Relaxed structures from a DFT study of interstitial Co in Bi2Se3 (R-3m)

They can include metastable forms and reference structures, such as a clean host or a free molecule. Learned potentials proposed many of the starting structures, and made any amorphous part.

A periodic cell (Bi20CoSe30, atomic moments summing to 1.6 μB), relaxed in DD-RSH-CAM:
51
Lattice="-10.3616 3.5894 0 -4.1447 -4.7858 -9.76 -6.217 -5.9823 9.76" pbc="T T T"
Bi -12.4 -2.547 -7.931
Bi -8.302 -2.401 -7.84
Se -12.447 0.089 -6.378
Se -14.461 -3.591 -6.327
Se -10.347 -3.617 -6.321
Se -6.208 -3.56 -6.336
Se -16.618 -4.803 -3.488
Se -12.464 -4.776 -3.476
Se -8.312 -4.804 -3.479
Se -10.329 -1.204 -3.466
Se -14.53 -1.192 -3.449
Se -6.207 -1.233 -3.433
Bi -14.545 -5.951 -1.985
Bi -6.252 -5.998 -1.973
Bi -12.449 -2.367 -1.992
Bi -8.305 -2.431 -1.978
Bi -18.67 -5.982 -1.933
Bi -10.394 -5.961 -1.942
Bi -4.275 -2.446 -1.809
Bi -10.21 1.118 -1.826
Se -8.317 -7.177 -0.069
Se -16.59 -7.204 -0.039
Se -12.466 -7.111 -0.007
Se -14.467 -3.576 -0.004
Se -10.381 -3.563 -0.022
Se -6.231 -3.624 0.004
Se -4.139 -0.012 0.026
Se -10.337 3.558 0.001
Se -12.451 -0.037 0.06
Se -8.225 -0.001 0.057
Bi -10.409 -8.404 1.797
Bi -16.58 -4.814 1.76
Bi -12.544 -4.687 1.826
Bi -8.321 -4.745 1.776
Bi -14.386 -1.105 1.833
Bi -2.024 -1.179 1.924
Bi -6.148 -1.25 1.973
Bi -10.319 -1.225 1.953
Se -10.307 -6.027 3.392
Se -6.284 -6.022 3.37
Se -14.541 -5.927 3.36
Se -12.439 -2.365 3.421
Se -8.267 -2.429 3.44
Se -4.072 -2.39 3.462
Co -8.271 -7.149 4.3
Se -14.505 -3.649 6.346
Se -10.335 -3.597 6.315
Se -6.249 -3.592 6.333
Se -8.271 -7.192 6.692
Bi -12.383 -4.791 7.835
Bi -8.3 -4.63 7.971

A periodic cell (Bi20CoSe30, charge -1), relaxed in DD-RSH-CAM with forces of up to 0.10 eV/Å left:
51
Lattice="-10.3616 3.5894 0 -4.1447 -4.7858 -9.76 -6.217 -5.9823 9.76" pbc="T T T"
Bi -12.429 -2.445 -7.92
Bi -8.294 -2.413 -7.864
Se -14.461 -3.587 -6.357
Se -10.36 -3.596 -6.363
Se -6.21 -3.584 -6.353
Se -12.438 0.049 -6.366
Se -16.589 -4.802 -3.432
Se -12.431 -4.776 -3.424
Se -8.291 -4.795 -3.412
Se -14.521 -1.209 -3.412
Se -10.356 -1.207 -3.416
Se -6.234 -1.218 -3.399
Bi -18.66 -5.977 -1.899
Bi -14.524 -5.97 -1.944
Bi -10.371 -5.977 -1.891
Bi -6.241 -5.986 -1.914
Bi -12.442 -2.382 -1.918
Bi -8.299 -2.402 -1.897
Bi -10.298 1.157 -1.872
Bi -4.209 -2.425 -1.849
Se -16.567 -7.182 -0.014
Se -12.44 -7.167 -0.009
Se -8.301 -7.179 -0.019
Se -14.493 -3.595 -0.005
Se -10.371 -3.593 0.004
Se -6.244 -3.622 0.001
Se -12.431 0 0.021
Se -8.253 0.007 0.017
Se -4.122 -0.019 0.005
Bi -10.41 -8.4 1.819
Bi -16.562 -4.825 1.836
Bi -12.492 -4.763 1.819
Bi -14.436 -1.166 1.834
Bi -8.303 -4.768 1.875
Bi -10.327 -1.207 1.909
Bi -6.178 -1.219 1.906
Bi -2.045 -1.201 1.9
Se -14.522 -5.979 3.383
Se -10.41 -5.983 3.406
Se -6.2 -5.982 3.396
Se -12.43 -2.384 3.37
Se -8.267 -2.394 3.414
Se -4.103 -2.399 3.403
Co -8.314 -7.079 4.075
Se -10.349 -3.595 6.336
Se -14.495 -3.624 6.362
Se -6.212 -3.59 6.357
Se -8.296 -7.193 6.48
Bi -12.415 -4.794 7.854
Bi -8.293 -4.714 7.895
Se -16.566 -2.396 9.758

A periodic cell (Bi20CoSe30, charge +3, atomic moments summing to 2.2 μB), relaxed in DD-RSH-CAM:
51
Lattice="-10.3616 3.5894 0 -4.1447 -4.7858 -9.76 -6.217 -5.9823 9.76" pbc="T T T"
Bi -12.489 -2.439 -7.88
Bi -8.359 -2.316 -7.857
Se -6.13 -3.493 -6.384
Se -12.574 0.089 -6.405
Se -14.485 -3.62 -6.285
Se -10.395 -3.545 -6.318
Co -4.141 -2.427 -4.899
Se -16.626 -4.751 -3.513
Se -12.461 -4.751 -3.489
Se -8.317 -4.784 -3.482
Se -10.327 -1.259 -3.453
Se -6.056 -1.297 -3.375
Se -14.487 -1.081 -3.393
Bi -18.676 -5.975 -1.988
Bi -10.414 -5.972 -1.974
Bi -6.271 -5.953 -1.974
Bi -14.547 -5.919 -1.972
Bi -8.289 -2.474 -1.879
Bi -12.353 -2.389 -1.926
Bi -10.285 1.124 -1.916
Bi -4.117 -2.387 -1.608
Se -12.52 -7.165 -0.112
Se -8.257 -7.146 -0.084
Se -10.331 -3.586 -0.06
Se -10.377 3.536 -0.081
Se -16.585 -7.2 -0.028
Se -8.277 0.016 0.014
Se -14.522 -3.589 0.06
Se -6.242 -3.619 0.085
Se -12.342 -0.016 0.103
Se -4.126 0.051 0.07
Bi -10.383 -8.384 1.59
Bi -12.501 -4.794 1.927
Bi -16.561 -4.698 1.87
Bi -2.02 -1.226 1.942
Bi -8.229 -4.814 1.975
Bi -10.314 -1.252 1.967
Bi -14.449 -1.203 1.973
Bi -6.19 -1.2 1.983
Se -10.371 -6.115 3.394
Se -14.531 -5.92 3.447
Se -6.183 -5.985 3.483
Se -12.397 -2.426 3.485
Se -8.24 -2.422 3.512
Se -4.103 -2.36 3.491
Se -14.467 -3.628 6.305
Se -10.377 -3.553 6.281
Se -6.254 -3.616 6.263
Se -8.371 -7.284 6.371
Bi -8.335 -4.757 7.807
Bi -12.376 -4.742 7.865

A periodic cell (Bi20CoSe30, charge +1, atomic moments summing to 2.3 μB), relaxed in DD-RSH-CAM:
51
Lattice="-10.3616 3.5894 0 -4.1447 -4.7858 -9.76 -6.217 -5.9823 9.76" pbc="T T T"
Bi -12.459 -2.411 -7.887
Bi -8.339 -2.295 -7.866
Se -6.091 -3.479 -6.409
Se -12.565 0.099 -6.406
Se -14.462 -3.603 -6.32
Se -10.364 -3.527 -6.346
Co -4.181 -2.401 -4.908
Se -8.293 -4.764 -3.467
Se -16.603 -4.74 -3.471
Se -12.448 -4.735 -3.459
Se -6.091 -1.257 -3.371
Se -10.332 -1.235 -3.442
Se -14.479 -1.046 -3.395
Bi -18.673 -5.968 -1.972
Bi -10.397 -5.957 -1.966
Bi -14.547 -5.91 -1.959
Bi -6.25 -5.925 -1.969
Bi -12.364 -2.371 -1.91
Bi -8.288 -2.435 -1.88
Bi -10.313 1.148 -1.926
Bi -4.131 -2.365 -1.585
Se -12.478 -7.151 -0.095
Se -8.231 -7.117 -0.084
Se -10.356 -3.57 -0.056
Se -16.561 -7.177 -0.01
Se -14.508 -3.572 0.042
Se -8.298 0.037 -0.018
Se -4.117 0.077 0.049
Se -6.267 -3.613 0.07
Se -12.381 0.009 0.069
Bi -10.367 -8.364 1.552
Bi -12.486 -4.774 1.895
Bi -8.241 -4.796 1.949
Bi -16.565 -4.706 1.865
Bi -14.459 -1.18 1.946
Bi -10.307 -1.23 1.937
Bi -6.183 -1.172 1.947
Bi -1.999 -1.218 1.93
Se -10.384 -6.104 3.372
Se -6.202 -5.968 3.446
Se -14.525 -5.908 3.426
Se -12.407 -2.404 3.438
Se -4.112 -2.344 3.442
Se -8.252 -2.393 3.451
Se -14.494 -3.61 6.319
Se -6.235 -3.597 6.298
Se -10.392 -3.537 6.297
Se -8.428 -7.26 6.376
Bi -8.35 -4.732 7.8
Bi -12.4 -4.718 7.866
Se -16.595 -2.431 9.685
